At the DFT (PBEsol) level, Li2BeSiTe4 (I-4, no. 82) (under 4 GPa pressure) shows a lowest optical phonon at the zone centre (negative if imaginary) of 39.80 cm⁻¹, a mean electronic relative permittivity of 7.594, a long-wavelength refractive index (mean over directions) of 2.756 and a birefringence (extraordinary less ordinary index) of 0.045.
At the DFT-LDA level, In5Ga2As7 (R3m, no. 160) (remark: doubtful: it includes the strain energy of another functional's geometry) shows a formation energy of -0.23 eV/atom.
At the r2SCAN meta-GGA level, Pb4CdSTe4 (R-3m) (-1.6% biaxial strain in the (0001) plane) shows a lowest optical phonon at the zone centre (negative if imaginary) of 30.26 cm⁻¹.
At the AM05 level, Sc2AsTe (P63/mmc) shows a density of states within about 0.2 eV of the Fermi level of 0.535 states/eV per atom.
At the DFT (PBEsol) level, Cs2ZnCl4 (I4/mmm) shows an elastic constant C13 of 12.43 GPa, an elastic constant C33 of 35.94 GPa, an elastic constant C44 of 4.27 GPa, a Poisson's ratio (Hill average) of 0.314, a longitudinal speed of sound in a polycrystal of 2.828 km/s and a transverse speed of sound in a polycrystal of 1.473 km/s.
At the r²SCAN+D3(BJ) level, AuGaTe2 (P1, no. 1) shows a volume of 29.4 Å³/atom.
According to DFT (PBEsol), CaScAu2Ga2 (P-3m1, no. 164) (under 8 GPa pressure) (remark: without LO-TO splitting) has a highest zone-center phonon of 264 cm-1.
According to r2SCAN meta-GGA, LiNbO3-type ZnTiO3 (R3c) (-4.5% uniaxial strain along [0001]) has a lattice constant a of 5.140 Å, a lattice constant c of 13.13 Å, a density of 5.346 g/cm³, a mean distance to the nearest neighbour of 1.892 Å, a shortest distance from Ti to its first shell of neighbours of 1.866 Å and a longest distance from Ti to its first shell of neighbours of 1.866 Å. Measurements on unstrained ZnTiO3 (LiNbO3 type, R3c) find a = 5.095, c = 13.718 Å. Measurements on unstrained ZnTiO3 (R-3) find a density of 5.16 g/cm³.
According to HSE06 hybrid DFT, AgAlS2 (P-4m2, no. 115) has a volume of 21.3 Å³/atom. In experiments on AgAlS2 (P3m1), the volume is 18.14 Å³/atom (diffraction).
At the r²SCAN+SOC level, BaAs3 (C2/m, no. 12) (+1.6% equibiaxial strain in (001)) shows a density of states within about 0.2 eV of the Fermi level of 0.042 states/eV per atom.
According to PET-MAD-S 1.6 (machine-learned potential), Ga6P3Sb2As (Cm, no. 8) has a shear modulus (Hill average) of 41.33 GPa, a Young's modulus (Hill average) of 102.2 GPa, a highest zone-centre vibration of the computed cell of 356.3 cm⁻¹, an energy of mixing from Ga2PAs and Ga2PSb in the Cm structure of 1.582 meV/atom, a Poisson's ratio (Hill average) of 0.236 and a Vickers hardness (empirical estimate) of 6.241 GPa.
According to r2SCAN meta-GGA, B2 AuMg (Pm-3m, no. 221) (+1.5% equibiaxial strain in (001)) has a density of states within about 0.2 eV of the Fermi level of 0.270 states/eV per atom, a mean Fermi velocity of 14.03 10⁵ m/s, an energy relative to the unstrained cell of 1.091 meV/atom and a mean in-plane stress, positive in tension of 0.876 GPa.